crystal, space group, case, theory, remark, result, measured
TeSe2, C2, -, PBEsol on HSE06 bands with spin–orbit coupling, -, electron mobility averaged over all directions at room temperature 604.0 cm²/Vs; directionally averaged hole mobility at room temperature 122.8 cm²/Vs, -
Ag4CaSb2, R-3m, -, GGA-PBEsol, -, lowest zone-center optical phonon frequency (negative if imaginary) 49.37 1/cm, -
Hf4SnPN2, P-6m2, -, MACE-MPA-0 (machine-learned potential), -, lowest zone-center optical phonon frequency (negative if imaginary) 53.76 1/cm, -
PbCdSn2Se4, P2/m, +1.6% biaxial strain parallel to (001), GGA-PBEsol, without LO-TO splitting, highest-frequency Γ mode without LO–TO splitting 149 1/cm, -
CrNi5, F-43m, -, SevenNet-0 (machine-learned potential), not the ground state, formation energy 0.2 eV/atom, -
Ag2CuPS4, I-4, -, r²SCAN, doubtful, κph ∥ c at room temperature 0.378 W/mK, -
LuAuO2, P63/mmc, -, GGA-PBEsol, -, lowest zone-center optical phonon frequency (negative if imaginary) 22.10 1/cm; mean electronic dielectric constant ε∞ 6.117; long-wavelength index of refraction (isotropic average) 2.473, -
InAl3N2P2, Cm, -, HSE, doubtful, computed energy gap 0.3 eV, -
InB3N4, P-43m, "+2% biaxial strain in (111), no Poisson relaxation", GGA-PBEsol, -, computed energy gap 3.2 eV, -
Mg3Cu6AlGa2, C2/m, -, GGA-PBEsol, -, formation energy -0.1 eV/atom, -
Rb2TeO3, P321, -, HSE, -, lowest zone-center optical phonon frequency (negative if imaginary) 54.04 1/cm, -
CdCl2-type magnesium chloride, -, shear strain of +5.4% between the [1-100] and [11-20] directions, SOGGA11-X, -, computed energy gap 8.9 eV, unstrained MgCl2 (R-3m): band gap 7.5 eV (estimated from Cl K X-ray emission and absorption spectra)
BiTlF6, R-3, +2.4% biaxial strain parallel to (10-10), r²SCAN, without LO-TO splitting, highest-frequency Γ mode without LO–TO splitting 506 1/cm, -
BaPtSb, P-6m2, -, DFT-LDA, -, mean density of states in a window of roughly ±0.2 eV centred on EF 0.692 states/eV per atom; average electron speed at the Fermi level 4.312 10⁵ m/s, -
LiNbO3-type ZnGeO3, R3c, -, GGA-PBEsol, -, static relative permittivity 19, -
In (indium), Cmcm, -, HSE12s, -, computed energy gap 0.0 eV, "In (I4/mmm): band gap 0 eV (a metal, no gap)"